We ran r2SCAN on Ba8Pd4TeS3 [C2/m] and found that its V/N is 35.0 Å3/atom.

In the lab, LiSrBO3 (P21/c) shows an optical gap of 5.81 eV (powder, sol-gel phosphor host, Gd-doped samples studied, diffuse reflectance). We ran vdW-DF-cx on Si substituting for B in LiSrBO3 [P21/c] (1 in 4) (remark: doubtful) and found that its calculated widest band gap in the vicinity of the Fermi level is 1.566 eV.

We ran PET-MAD-S 1.6 (machine-learned potential) on the (010) surface of TaAs2 [C2/m] (10.1 Å film) and found that its surface energy per unit area is 1.79 J m-2.

Measurements on La1 Se2 (P21/c) find a band gap of 1.06 eV (film, optical transmission). When a F$_{i}$ (q = 0) center in La1 Se2 [C2/m] (24 atoms/cell) is calculated with EV93, the calculated widest band gap in the vicinity of the Fermi level is 1.568 eV and the calculated energy separation between the highest filled and lowest empty states is 0.000 eV.

When the (001) facet of Bi2 Pt1 [Pnnm] (t$_{film}$ = 10.4 Å) is calculated with PBEsol, the surface energy per unit area is 0.90 J m-2.

We ran MACE-MPA-0 (machine-learned potential) on Al substituting for In (next to 1 P and 3 Sb) in InGaPSb [Cm] (1 in 9) and found that its energy of substitution is -0.45 eV.

We ran rev-vdW-DF2 on a sheet of YI3 [R-3] (2 layers) and found that its cleaving energy is 0.19 J m-2.

We ran HSE06 on the (11-20) facet of Bi2 Ca1 Sc1 [R-3m] (t$_{film}$ = 12.7 Å) and found that its WF is 4.52 eV.

We ran HSE06 on the (001) facet of La1 O3 Sc1 [P2$_1$/m] (t$_{film}$ = 6.4 Å) and found that its ionization potential (IP) is 6.11 eV.

When the (100) facet of Co1 Yb3 [Pnma] (t$_{film}$ = 7.1 Å) is calculated with HSE06 (remark: doubtful: it includes the strain energy of another functional's geometry), the surface energy per unit area is 0.55 J m-2.

We ran r2SCAN on Ni5Ge [Cmme] and found that its N(E) within ~0.4 eV of E$_F$ is 1.014 states/eV per atom, its near-E$_F$ spin polarization is -50.76 % and its largest on-site spin moment is 0.592 μ_B.

When a Sr$_{i}$ (q = 0) center in As1 Rh1 Sr1 [P6$_3$/mmc] (24 atoms per supercell, pure elements as reference) is calculated with LDA (remark: doubtful: it includes the strain energy of another functional's geometry), the E$_{form}$ is 2.00 eV.